The (010) surface of SnCuNiCo in P2_1/m, no. 11 (4.3 Å thick) was studied in r²SCAN, where its net magnetic moment equals 0.55 μB per atom.

A film with its surfaces parallel to the (11-20) planes of ordered Ga0.6Al0.4Sb (approximately 9 Å thick, {110} in cubic notation) was studied in GGA-PBE, where its computed band gap equals 0.72 eV.

Within GGA-PBE, the (001) surface of B20 MnSi in P2_13, no. 198 (4.5 Å thick) is found to have a mean distance to the nearest neighbour of 2.362 Å, a distance between the film's outermost nuclei of 3.032 Å and a shortest distance between two atoms of 2.330 Å.

Within GGA-PBEsol, V(Fe)^0 in brunogeierite (GeFe2O4) (28 atoms per supercell) is found to have a density of states within about 0.4 eV of the Fermi level of 0.337 states/eV per atom, a spin polarisation near the Fermi level of -94.30 %, a net spin moment of the cell of 30 μB and a largest spin moment on one atom of 3.753 μB.

Within GGA-PBEsol, the (11-20) surface of Mg3ZnO4 in R-3m (4.5 Å film) is found to have an electron affinity of 3.65 eV.

As measured, TiO2 (anatase, I41/amd) has an ionisation energy of 7.3 eV (valence band maximum relative to vacuum). Within PBEsol+U, the (100) surface of TiO2(B) in C2/m, no. 12 (11.5 Å thick) is found to have an ionization potential of 7.25 eV.

Within r²SCAN, Mg2GeSiN4 in Pc, no. 7 is found to have a formation energy of -1.09 eV per atom.

Within HSE06@PBE, the (11-20) surface of SrCdZnAs2 in P3m1 (8.6 Å film) is found to have a computed smallest direct gap of 1.197 eV.

In experiments on TlF (Pbcm), a = 6.096, b = 5.489, c = 5.183 Å (diffraction, on the paper's own axes) and the density is 8.23 g/cm³ (277 K). orthorhombic TlF in Pbcm, no. 57 was studied in rev-vdW-DF2, where its lattice constant a equals 6.088 Å, its lattice constant b equals 5.394 Å, its lattice constant c equals 5.248 Å, its density equals 8.609 g/cm³, its mean distance to the nearest neighbour equals 2.475 Å and its mean spacing of the layers equals 6.088 Å.

Within revTPSS, Hf3Zr5C2N6 in Pm (remark: doubtful: it includes the strain energy of another functional's geometry) is found to have a formation energy of -1.69 eV per atom.

Experimentally, ZrO2 (phase not stated) has an electron affinity of 2.07 eV. Within HSE06@PBE, the (100) surface of tetragonal ZrO2 (5.4 Å thick) is found to have an electron affinity of 1.65 eV.

Within GGA-PBEsol, the (100) surface of NiCoSi4 in Pmmn, no. 59 (7.5 Å thick) is found to have a work function of 5.06 eV.

Within GGA-PBEsol, the (0001) surface of hexagonal GdCl3 (6.1 Å thick) is found to have an ionization potential of 6.96 eV.

Within r2SCAN+SOC, a nanosheet of GeSb2Se2Te2 in R3m, no. 160 (1 ML) (remark: doubtful) is found to have an ionization potential of 4.42 eV.

Within GGA-PBEsol, V(As)^0 (site 1 of 2) in ordered InAs0.4Sb0.6 in Cm, no. 8 (30-atom cell, μi = μi(pure element)) (remark: doubtful) is found to have a formation energy of 2.00 eV.

A nanosheet of SnGeSb4Te8 in P2/m, no. 10 (2 monolayers) was studied in rev-vdW-DF2, where its electron affinity equals 4.45 eV.

The (110) surface of NiCoMn2 in P4/mmm, no. 123 (6.1 Å thick) was studied in GGA-PBEsol, where its net magnetic moment equals 2.04 μB per atom.

When undoped GaP0.5As0.5 (alloy, F-43m) is measured, the band gap is 2.0 eV (300 K). Within DFT-LDA, Si(As) (site 2 of 2) in ordered GaP0.5As0.5 in R3m, no. 160 (on 1 of 8 sublattice sites) is found to have a computed widest gap near the Fermi level of 0.797 eV and a computed gap between filled and empty levels of 0.000 eV.

In experiments on InSe (layered, R3m), the electron affinity is 4.45 eV (few layers). Within r2SCAN+D3(BJ), a nanosheet of β-InSe in P6_3/mmc, no. 194 (1 ML) is found to have an electron affinity of 4.20 eV.

Experimentally, GaSb (F-43m) has a shear modulus of 34 GPa (polycrystal, 298 K), a Young's modulus of 76 GPa (cubic, 298 K), a C11 of 88.5 GPa (ZnS type, single crystal, adiabatic), a C12 of 41.2 GPa (single crystal, 298 K, adiabatic), a C44 of 44.8 GPa (single crystal, 298 K, adiabatic) and a Poisson's ratio of 0.3 (sphalerite). Within CHGNet 0.3.0 (machine-learned potential), cubic GaSb is found to have a shear modulus (Hill average) of 5.33 GPa, a Young's modulus (Hill average) of 15.23 GPa, an elastic constant C11 of 41.63 GPa, an elastic constant C12 of 33.30 GPa, an elastic constant C44 of 6.28 GPa and a Poisson's ratio (Hill average) of 0.430.

The (100) surface of MoTi in Cmmm, no. 65 (7.9 Å thick) was studied in PET-MAD-S 1.6 (machine-learned potential), where its surface energy equals 2.70 J/m².

In experiments on Ni0.5Pt0.5 (alloy, Fm-3m), the saturation moment per atom is 0.22 μB (average moment per atom). L10 PtNi in P4/mmm, no. 123 was studied in rev-vdW-DF2, where its net magnetic moment equals 0.49 μB per atom.

Within DFT-LDA, the (11-20) surface of YScAlN3 in P3m1 (7.9 Å film) is found to have a computed smallest direct gap of 0.898 eV.

Within PET-MAD-S 1.6+D3(BJ) (machine-learned potential), TiHf2S6 in C2/m, no. 12 is found to have a volume of 21.2 Å³ per atom.

The (001) surface of Zr2Au in I4/mmm, no. 139 (5.7 Å thick) was studied in DFT-LDA, where its mean distance to the nearest neighbour equals 2.883 Å, its distance between the film's outermost nuclei equals 3.491 Å and its shortest distance between two atoms equals 2.883 Å.

The (010) surface of AlNbO4 in Cmmm (9.9 Å film) was studied in MACE-MPA-0 (machine-learned potential), where its surface energy equals 0.42 J/m².

Within r²SCAN, body-centered cubic Ni (remark: doubtful) is found to have a density of states within about 0.4 eV of the Fermi level of 1.309 states/eV per atom and a spin polarisation near the Fermi level of -71.85 %.

WTaCN in Cm, no. 8 was studied in GGA-PBEsol, where its formation energy equals -0.71 eV per atom.

Within r²SCAN, Ti(Hf) in L12 Rh3Hf (on 1 of 8 sublattice sites) is found to have a density of states within about 0.4 eV of the Fermi level of 0.800 states/eV per atom.

The (010) surface of Pb2SnS2Se in Cm (4.3 Å film) was studied in PBE0@PBE, where its computed smallest direct gap equals 2.882 eV.

The (100) surface of Mo5Nb in P2/m, no. 10 (8.3 Å thick) was studied in GGA-PBEsol, where its density of states within about 0.2 eV of the Fermi level equals 0.852 states/eV per atom.

Within optB88-vdW, Bi(Te) (next to 4 Cd) in ZnCdMgTe3 in P3m1, no. 156 (on 1 of 18 sublattice sites) (remark: doubtful: the moment doesn't fit the electron count, so bands are partly filled on this k-mesh) is found to have a computed widest gap near the Fermi level of 0.542 eV and a computed gap between filled and empty levels of 0.000 eV.